{"compound": "rubidium monoxide (Rb2O)", "space_group": "R-3m", "system": "(10-11) surface, 7.3 Å film", "method": "HSE06@PBE", "computed band gap [eV]": 1.67}
{"compound": "hafnia (HfO2)", "space_group": "P42/nmc", "system": "(100) surface, 5.3 Å film", "method": "DFT-PBEsol", "separation of the film's two opposite outermost atomic planes [Å]": 3.663}
{"compound": "HfMoP", "space_group": "P-62m", "system": "(10-10) surface, 5.9 Å film", "method": "DFT-PBEsol", "computed band gap [eV]": 0.00}
{"compound": "ordered AlAs0.5P0.5", "space_group": "P-4m2", "method": "DFT-PBEsol", "volume [A^3/atom]": 21.6}
{"compound": "beta-GaSe", "space_group": "P63/mmc", "system": "Br substituting for Se, under +2.4% of biaxial strain in the (0001) plane, 1 in 16", "method": "r²SCAN+D3(BJ)", "computed largest energy gap near the Fermi level [eV]": 0.616, "computed electronic gap between occupied and empty levels [eV]": 0.000, "expt.": "undoped GaSe (P63/mmc): band gap = 2.0 eV"}
{"compound": "ordered In0.5Ga0.5Se0.5S0.5", "system": "isolated sheet", "method": "PBEsol+D3", "electron effective mass m* [mₑ]": 0.20}
{"compound": "AlSb", "space_group": "F-43m", "system": "(110) surface, 8.7 Å film", "method": "DFT (r2SCAN)", "surface energy σ [J m⁻²]": 0.65}
{"compound": "tetragonal rutile vanadium dioxide", "system": "(100) surface, 6.9 Å film", "method": "DFT-PBE", "vacuum work function [eV]": 5.78, "expt.": "VO2 (P21/c): work function = 4.81 eV"}
{"compound": "zirconium nitride (ZrN)", "space_group": "P-3m1", "system": "substitutional C on the N site, 1 in 18", "method": "DFT-PBEsol", "electronic DOS in a window of about ±0.4 eV centered on the Fermi energy [states/eV per atom]": 0.332}
{"compound": "zirconium dioxide (ZrO2)", "space_group": "P42/nmc", "system": "(100) surface, 5.4 Å film", "method": "WC", "remark": "doubtful: it includes the strain energy of another functional's geometry", "surface energy σ [J m⁻²]": 1.84, "expt.": "ZrO2 (tetragonal, P42/nmc): mean surface energy = 0.9 J/m² (powder, nanostructure, surface enthalpy, nanocrystalline, area from XRD crystallite size, oxide melt solution calorimetry)"}
{"compound": "Mg2O3Zn", "space_group": "Immm", "system": "(001) surface, 9.1 Å film", "method": "DFT (r2SCAN)", "ionisation energy [eV]": 4.57}
{"compound": "MnFeGaBi", "space_group": "Pmn21", "method": "DFT-PBE", "computed band gap [eV]": 0.00}
{"compound": "gallium antimonide (GaSb)", "system": "(100)-oriented film, about 11 Å thick, with Bi for the outermost Sb", "method": "DFT (r2SCAN)", "electronic DOS in a window of about ±0.2 eV centered on the Fermi energy [states/eV per atom]": 0.303}
{"compound": "InCl", "space_group": "Cmcm", "system": "(100) surface, 8.6 Å film", "method": "HSE06@PBE", "computed minimum direct band gap [eV]": 2.363}
{"compound": "CdPb3Te4", "space_group": "R-3m", "system": "(11-20) surface, 11.2 Å film", "method": "DFT-PBEsol", "conduction band minimum below the vacuum level [eV]": 4.09}
{"compound": "ordered NiGe0.5Si0.5", "space_group": "Pmn21", "system": "(100) surface, 5.1 Å film", "method": "SevenNet-0 (machine-learned potential)", "surface energy σ [J m⁻²]": 1.27}